orthorhombic SiAs2 (Pbam): theory against experiment

Formation energy
- calculated, vdW-DF-cx: -0.063 eV/atom
- calculated, optB86b-vdW: -0.067 eV/atom
- calculated, r²SCAN: -0.113 eV/atom
- calculated, r2SCAN+D4: -0.11 eV/atom
- calculated, r2SCAN+rVV10: -0.104 eV/atom
- calculated, rev-vdW-DF2: -0.069 eV/atom
- experiment: -11.1 kJ/mol, or -0.03835 eV/atom (formation enthalpy, 298 K, direct synthesis drop calorimetry)

Density
- calculated, vdW-DF-cx: 4.4 g/cm³
- calculated, rev-vdW-DF2: 4.24 g/cm³
- calculated, r2SCAN+D4: 4.2 g/cm³
- calculated, HSE06+D3: 4.175 g/cm³
- calculated, r²SCAN: 3.98 g/cm³
- calculated, r2SCAN+rVV10: 4.23 g/cm³
- calculated, optB86b-vdW: 4.28 g/cm³
- experiment: 4.3 g/cm³